Computed values

At the PBE+SOC level, gray tin (tin) (remark: doubtful) shows a DOS within ~0.2 eV of EF of 0.056 states/eV per atom.

At the DFT-LDA level, Pb2HgH6 (I4/mmm) shows a DOS within ~0.2 eV of EF of 0.206 states/eV per atom.

At the DFT-LDA level, WMoSiN (Pmm2) (ε_[010] = +2%, uniaxial) shows a DOS within ~0.2 eV of EF of 0.404 states/eV per atom and an average Fermi velocity of 3.815 10⁵ m/s.

At the r2SCAN meta-GGA level, LaPt5 (P6/mmm) ((0001) in-plane biaxial strain of +3%) shows a DOS within ~0.2 eV of EF of 0.652 states/eV per atom.

According to DFT (PBE), CuNiSn2 (P-3m1) has a DOS within ~0.2 eV of EF of 0.406 states/eV per atom and an average Fermi velocity of 8.358 10⁵ m/s.

At the r2SCAN meta-GGA level, VMoN2 (P3m1) ((0001) in-plane biaxial strain of -1.5%) shows a DOS within ~0.2 eV of EF of 0.361 states/eV per atom.

According to r2SCAN+rVV10, WVS2Se2 (P3m1) ((0001) in-plane biaxial strain of +3%) has a DOS within ~0.2 eV of EF of 0.144 states/eV per atom, a spin polarisation in the vicinity of the Fermi level of 15.81 % and a largest on-site spin moment of 1.147 μB.

In experiments on FePt (P4/mmm), the ordered moment is 2.8 μB (for Fe, by neutron diffraction, on a bulk sample). According to DFT-LDA, L10 iron platinum (P4/mmm) has a DOS within ~0.2 eV of EF of 0.716 states/eV per atom, an average Fermi velocity of 4.731 10⁵ m/s, a spin polarisation in the vicinity of the Fermi level of -34.68 % and a largest on-site spin moment of 2.854 μB.

According to DFT-LDA, CoCuAl2 (P4/mmm) has a DOS within ~0.2 eV of EF of 0.540 states/eV per atom, an average Fermi velocity of 4.332 10⁵ m/s and a largest on-site spin moment of 0.000 μB.

At the r2SCAN meta-GGA level, MoSnS4 (Cmmm) (at the lattice parameters of VSnS4) shows a DOS within ~0.2 eV of EF of 0.356 states/eV per atom, a spin polarisation in the vicinity of the Fermi level of 43.90 % and a largest on-site spin moment of 1.476 μB.

At the DFT (PBE) level, ordered TiSi0.5Ge1.5 (C2) (ε_[001] = -1%, uniaxial) shows a DOS within ~0.2 eV of EF of 0.363 states/eV per atom, a total energy per atom referenced to zero strain of 1.379 meV atom⁻¹ and a uniaxial stress σ (positive in tension) of -2.562 GPa.

According to DFT (PBE), ordered W0.25Mo0.75 (R-3m) (ε_[1-100] = +2.4%, uniaxial) has a DOS within ~0.2 eV of EF of 0.595 states/eV per atom, an average Fermi velocity of 7.297 10⁵ m/s, a total energy per atom referenced to zero strain of 8.103 meV atom⁻¹ and a uniaxial stress σ (positive in tension) of 6.847 GPa.

According to DFT (PBEsol), Zr2HfCN2 (I4/mmm) (at the lattice parameters of Ti2HfCN2) has a DOS within ~0.2 eV of EF of 0.235 states/eV per atom, an intraband plasma frequency ωp (isotropic average) of 7.535 eV, an intraband plasma frequency ωp (E ∥ ab) of 7.700 eV, a Drude plasma energy ħω_p along the c axis of 7.194 eV, a directionally averaged resistivity–mean free path product of 8.692 10⁻¹⁶ Ω m² and an in-plane ρλ product of 8.488 10⁻¹⁶ Ω m².

According to DFT (PBEsol), TiCo2Be (Fm-3m) (remark: doubtful) has a DOS within ~0.2 eV of EF of 0.174 states/eV per atom.

According to DFT-LDA, GeTiCSn (P3m1) has a DOS within ~0.2 eV of EF of 0.735 states/eV per atom.

According to DFT (PBEsol), ordered Ga0.5Al0.5BP2 (Pmm2) has a DOS within ~0.2 eV of EF of 0.289 states/eV per atom.

At the r2SCAN meta-GGA level, KIn2CSb (P4mm) ((001) in-plane biaxial strain of +3%) shows a DOS within ~0.2 eV of EF of 0.329 states/eV per atom and an avg. in-plane stress (+ = tension) of 2.130 GPa.

At the DFT (PBEsol) level, PVTe4 (Cmmm) (external pressure of 0.5 GPa) shows a DOS within ~0.2 eV of EF of 0.860 states/eV per atom, a spin polarisation in the vicinity of the Fermi level of 37.46 % and a largest on-site spin moment of 1.300 μB.

At the DFT (PBE) level, Cu4MgSi (P-6m2) (at 10 GPa) shows a DOS within ~0.2 eV of EF of 0.144 states/eV per atom.

At the DFT-LDA level, AlBP2 (P-3m1) shows a DOS within ~0.2 eV of EF of 0.282 states/eV per atom.

At the DFT-LDA level, CaZn5 (P6/mmm) shows a DOS within ~0.2 eV of EF of 0.319 states/eV per atom.

At the DFT (PBE) level, Nb4Se3 (R-3m) shows a DOS within ~0.2 eV of EF of 0.812 states/eV per atom.

According to DFT (PBEsol), Pb2CuWO6 (I4/m) (+2% uniaxial strain along [001]) has a DOS within ~0.2 eV of EF of 0.127 states/eV per atom, a spin polarisation in the vicinity of the Fermi level of 45.62 %, a largest on-site spin moment of 0.448 μB, a total energy per atom referenced to zero strain of 1.306 meV atom⁻¹ and a uniaxial stress σ (positive in tension) of 1.770 GPa.

At the DFT-LDA level, V2RuCoSi2 (R-3m) (-1.5% (0001) biaxial strain, out-of-plane dimension fixed) shows a DOS within ~0.2 eV of EF of 0.929 states/eV per atom.

At the rev-vdW-DF2 level, MnP-type palladium monosilicide ((001) in-plane biaxial strain of -0.75%) shows a DOS within ~0.2 eV of EF of 0.287 states/eV per atom.

At the PBE+D2 level, germanium diselenide (GeSe2) (P-3m1) shows a DOS within ~0.2 eV of EF of 0.286 states/eV per atom and an average Fermi velocity of 3.322 10⁵ m/s.

According to RPBE, ordered Hf0.5Ti0.5IrSi2 (Pm) has a DOS within ~0.2 eV of EF of 0.539 states/eV per atom.

At the PW91 level, Co2PtSi6 (Immm) shows a DOS within ~0.2 eV of EF of 0.289 states/eV per atom.

According to DFT (PBE), B2 LuAg has a DOS within ~0.2 eV of EF of 0.551 states/eV per atom, an average Fermi velocity of 6.173 10⁵ m/s, a G_VRH of 31.34 GPa, an isotropic Young's modulus in the Voigt–Reuss–Hill (VRH) scheme of 82.36 GPa, an elastic stiffness constant C11 of 103.6 GPa and an elastic stiffness constant C12 of 58.86 GPa.

At the r2SCAN meta-GGA level, WMoAgAl5 (P4/mmm) (+2.4% biaxial strain in the (100) plane) shows a DOS within ~0.2 eV of EF of 0.154 states/eV per atom, a total energy per atom referenced to zero strain of 12.43 meV atom⁻¹ and an avg. in-plane stress (+ = tension) of 5.233 GPa.

At the DFT (PBEsol) level, InAlTe3 (P63/mmc) (remark: doubtful) shows a DOS within ~0.2 eV of EF of 0.169 states/eV per atom.

At the DFT (PBE) level, AlAsSe2Te2 (P-6m2) (remark: doubtful) shows a DOS within ~0.2 eV of EF of 0.594 states/eV per atom.